Computed values

1. HfS2, 2D form, at the lattice parameters of PtS2: GGA-PBE lowest optical phonon at the zone centre (negative if imaginary) 146.3 cm⁻¹
2. Ag2Bi2Se3S (space group Imm2, orthorhombic): PET-MAD-S 1.6 (machine-learned potential) lowest optical phonon at the zone centre (negative if imaginary) -66.92 cm⁻¹
3. beta-Si3N4, +1% axial strain along [0001] at fixed cross-section: GGA-PBE lowest optical phonon at the zone centre (negative if imaginary) 175.7 cm⁻¹, mean electronic relative permittivity 4.285, long-wavelength refractive index (mean over directions) 2.070, birefringence (extraordinary less ordinary index) 0.028; vs lab value: unstrained Si3N4 (P63/m): electronic permittivity = 4; unstrained Si3N4 (β, P63/m): refractive index = 2.02 (single crystal, at 589 nm, in the basal plane, immersion)
4. SnS (space group P63mc), on the lattice of PbS: DFT-LDA lowest optical phonon at the zone centre (negative if imaginary) 41.46 cm⁻¹
5. GeC (space group P63/mmc), at 2 GPa: GFN1-xTB (tight binding) lowest optical phonon at the zone centre (negative if imaginary) 29.35 cm⁻¹
6. ordered Zr0.25Ti0.75O2 (space group P2, monoclinic), external pressure of 10 GPa: GFN1-xTB (tight binding) (remark: doubtful: it relaxed to a cell whose proportions differ from the given one's by over 8%) lowest optical phonon at the zone centre (negative if imaginary) 136.7 cm⁻¹
7. ThMoB4 (space group Cmmm): PET-MAD-S 1.6 (machine-learned potential) lowest optical phonon at the zone centre (negative if imaginary) 117.8 cm⁻¹
8. SnGe2S3 (space group Immm, orthorhombic): GGA-PBEsol lowest optical phonon at the zone centre (negative if imaginary) -101.0 cm⁻¹